Compound	Space group	Case	Functional	Remark	Result	measured
InOBr	#59	-	HSE06+D3	-	formation energy -1.37 eV per atom	-
CaRu6SiP3	P-6m2	(10-11) surface	PET-MAD (on structures that it relaxed, not DFT)	-	barrier to splitting gaseous N2 by a learned potential, which relaxed the structures 0.00 eV; barrier to splitting adsorbed N2 by a learned potential, which relaxed the structures 1.25 eV	-
GaSb–GaAs alloy (46% GaAs) doped with Be to 10^19.62 cm⁻³ and grown at 400 °C at anion share 0.7	-	-	our DFT code (r²SCAN)	in holes, at the solubility limit	log10 of the doping limit per cm³ 20.16	-
Si: the Si(001) surface with 1 As, 2 P and 2 H added, structure 1d0265	-	-	our DFT code (PBEsol)	-	energy from the start -1.86 eV	-
SrPd (010)	#63	-	r2SCAN	-	work function 2.53 eV	-
cubic CsPbF3	Pm-3m	(100) surface	r2SCAN	-	surface energy 0.13 J/m²	-
PbHfF8	#123	-	HSE06	-	calculated least direct gap 4.33 eV	-
SnS:Na (N_Na = 10^17 cm⁻³, T_growth = 300 °C, anion share = 1)	-	-	VASP (PBEsol with hybrid band edges)	-	log10 of the holes per cm³ 18.30; supersaturation -0.486 eV	-
Ti4MoC3N2	#166	-	r2SCAN	-	magnetic moment 0.00 μB per atom	-
TaIrPd2	#166	-	r2SCAN	-	magnetic moment 0.00 μB per atom	-
GdSeCl	#59	-	r²SCAN+rVV10	-	magnetic moment 0.00 μB per atom	-
CaScGe2 (210)	#11	-	r2SCAN	-	work function 3.69 eV	-
Pt3Sn/Ru/Pt(111) (ε = +1%, T = 150 °C)	-	-	our DFT code (PBE)	-	lowest exchange energy with the second layer 0.54 eV; CO adsorption energy -1.24 eV; C-O stretch of atop CO 2054 cm⁻¹	-
YRh4B4	P42/nmc	-	r2SCAN	-	volume 11.6 Å³ per atom	volume 11.59 Å³/atom (diffraction)
potassium bound at the boron site in silica of chabazite topology with 0 Ge	-	-	r²SCAN-D4	-	binding of CO2 45.6 kJ/mol; density 1.63 g/cm³; largest sphere that passes 3.2 Å	-
F–Si(NH)–CH2–Si–F dimer structure (ε = +0.5%)	-	-	PBE	-	strain and crowding energy 1.07 eV per dimer; ionisation energy 5.17 eV	-
ZrO2: monoclinic ZrO2 with 1 C and 2 Si added, and 2 Zr removed, structure 7006e9	-	-	our DFT code (PBEsol)	-	energy from the start -0.55 eV	-
CoSi2–Si junction (type B, Al fraction 1/3 in atomic layer 1, doping density N = 3 × 10²⁰ cm⁻³)	-	-	our DFT code (PBE)	-	work of separation 2.76 J/m²; Fermi level's depth in the slab's own bands 0.00 eV; log10 of the n-type contact resistivity -8.86 Ω cm²; log10 of the p-type contact resistivity -9.08 Ω cm²	-
SrTaN2 (10-14)	#166	-	r2SCAN	-	work function 1.50 eV	-
LaPdSi2	#63	-	PBE	-	magnetic moment 0.00 μB per atom	-
fluorite-type CuAl2	#225	-	r2SCAN	-	bulk modulus 108 GPa	CuAl2 (I4/mcm): bulk modulus 113.4 GPa (4.2 K, ultrasonic pulse-echo)
Zr2Ir2In (201)	#127	-	RPBE	-	energy of CH4's fragments side by side in RPBE 0.08 eV	-
PdGaCl5	Pnna	-	r2SCAN	-	formation energy -0.99 eV per atom	-
Y3Ni	Pnma	no spin	r2SCAN	-	formation energy -0.20 eV per atom	-